Formula & Symmetry & System & Functional & Result & expt. \\
\hline
η2-CuAl & C2/m & (201) surface & RPBE & surface formation energy 1.20 J/m^2 & - \\
Be(HCO$_3$)$_2$ (beryllium bicarbonate) & C2/c & - & r2SCAN & mass density 1.97 g cm⁻³; formation energy ΔE$_{cp}$ relative to the most competing phases 3 meV atom⁻¹; atomisation energy per atom 5.27 eV per atom & - \\
Ga$_2$Co & P4/mmm & - & r²SCAN+rVV10 & bulk modulus B$_0$ 140 GPa & - \\
Ti$_3$N$_4$ (titanium(IV) nitride) & R-3m & - & r2SCAN & bulk modulus B$_0$ 208 GPa & Ti3N4 (I-43d): bulk modulus = 290 GPa (X-ray P-V equation of state in a diamond anvil cell) \\
Sn$_3$GeO$_8$ & P2$_1$/c & - & r2SCAN & shear modulus 107 GPa; E-modulus 275 GPa & - \\
Au$_2$Sr$_2$O$_7$ & Imma & - & r2SCAN & formation energy per atom -1.17 eV per atom & - \\
Be$_3$SrO$_4$ & P-62c & - & HSE06 & minimum vertical separation between the two lowest conduction bands near the CBM (HSE06, up to 5 eV) 0.65 eV & - \\
CsCl-type CaPd & Pm-3m & (110) surface & r2SCAN & E$_{vac}$ − E$_F$ 3.11 eV & - \\